DFT results

| crystal | space group | system | theory | result | experimental value |
|---|---|---|---|---|---|
| tetragonal Co1 Mg1 Sn1 | P4/nmm | - | HSE06 | DOS near EF (about ±0.2 eV) 0.231 states/eV per atom; DOS spin polarization near EF 17.27 %; maximum site-projected spin moment 2.083 Bohr magnetons | - |
| trigonal Mn1 Se1 Te1 | P3m1 | - | PBEsol+SOC | magnetic moment per atom 1.02 Bohr magnetons per atom | - |
| rhombohedral Co1 Fe1 Mn1 Ni1 | R3m | under biaxial strain of +1.5% in the (0001) plane | MEAM (force field) | ΔE vs. the undeformed cell 4.748 meV atom⁻¹; ⟨σ∥⟩ (tension positive) 4.274 GPa | - |
| A15 V3Sn | Pm-3n | -1.5% biaxial strain in the (111) plane | CHGNet 0.3.0 (machine-learned potential) | average volume per atom 15.2 A^3/atom | unstrained V3Sn (Pm-3n): volume 14.99 Å³/atom (diffraction) |
| Hf2Mn4Al3 | P-3m1 | no spin | r2SCAN | average volume per atom 13.9 A^3/atom | - |
| Mg2Al2FeS6 | C2/m | - | PET-OMat-S (machine-learned potential) | formation enthalpy -0.97 eV/atom | - |
| orthorhombic Pd4 Pt3 | Imm2 | - | PBEsol | D_calc 16.30 g/cm³; ⟨dNN⟩ 2.739 Å; a 2.745 Å; lattice constant b 3.896 Å; c 19.25 Å; Pd-site bond length averaged over the 12 nearest neighbours 2.749 Å | - |
| cubic Cu1 Ni2 Zn1 | Fm-3m | fixed Ni2CuSn cell | r2SCAN | ⟨dNN⟩ 2.562 Å; Zn-site bond length averaged over the 8 nearest neighbours 2.562 Å | - |
| rhombohedral Mn1 O3 Sr1 | R-3c | without spin polarization | LDA | DOS near EF (about ±0.2 eV) 1.192 states/eV per atom | - |
| trigonal Na2 O1 | P-3m1 | - | PBEsol+D3(BJ) | calculated VBM–CBM gap 0.52 eV | - |
| monoclinic Ag1 Al1 Cd2 Se4 | Cm | - | HSEsol | calculated VBM–CBM gap 1.11 eV | - |
| Zr2CoRuSi2 | C2/m | - | PBEsol | Debye temperature derived from elastic moduli 507.5 K | - |